Computed values

Calculations on Ti2SSeTe2 [P3m1] with PBE+D3(BJ) yield a cell volume per atom of 22.4 A^3/atom.
With PBEsol, we obtain for ScBa2Cu3O7 [Pmmm] a cell volume per atom of 12.5 A^3/atom.
Measurements on Si3N4 (amorphous) find an electron mass of 0.5 m_e (film, approximate value). With PBEsol, we obtain for β-Si3N4 (under +3% shear between [11-20] and [1-100]) a CBM effective mass of 0.50 m₀.
As measured, PtGe (Pnma) has a volume of 16.08 Å³/atom (diffraction). With BLYP, we obtain for PtGe [P213] a cell volume per atom of 18.5 A^3/atom.
With r2SCAN, we obtain for TaNb2PO10 [Pm] a harmonic mean of the directional hole effective masses of 1.933 m₀.
In the lab, LuS (Fm-3m) shows a volume of 19.12 Å³/atom (diffraction). Calculations on rock-salt LuS with PBE+D3 yield a cell volume per atom of 19.0 A^3/atom.
Calculations on Sb2TiAlO6 [Pmm2] (under 5 GPa) with PBE (remark: doubtful: it relaxed to a cell whose proportions differ from the given one's by over 8%) yield a mean density of states in a window of roughly ±0.2 eV centred on EF of 0.264 states/eV per atom, a spin polarization near the Fermi level of 36.22 % and a maximum atom-resolved spin moment of 0.325 μB.
With LDA (VWN), we obtain for CoPd3Ni2 [C2/m] (-4.5% uniaxial strain along [001]) a mean density of states in a window of roughly ±0.2 eV centred on EF of 1.268 states/eV per atom, a spin polarization near the Fermi level of -70.61 % and a maximum atom-resolved spin moment of 1.908 μB.
With PBE, we obtain for Pt3Au5 [P4mm] (in the Ni3Au5 lattice) a mean density of states in a window of roughly ±0.2 eV centred on EF of 0.638 states/eV per atom.
With PBE, we obtain for EuBaHfTiO6 [F-43m] (-2% biaxial strain parallel to (001)) a cell volume per atom of 13.1 A^3/atom.
Calculations on LuAuGe [P63mc] (uniaxial strain ε = +1.5% along [11-20]) with revPBE (remark: doubtful) yield a mean density of states in a window of roughly ±0.2 eV centred on EF of 0.149 states/eV per atom.
Calculations on Zr2CN [Fmmm] with LDA (remark: doubtful: it includes the strain energy of another functional's geometry) yield a total-energy difference E − E(ordered Pmmn) of -0.697 meV atom⁻¹.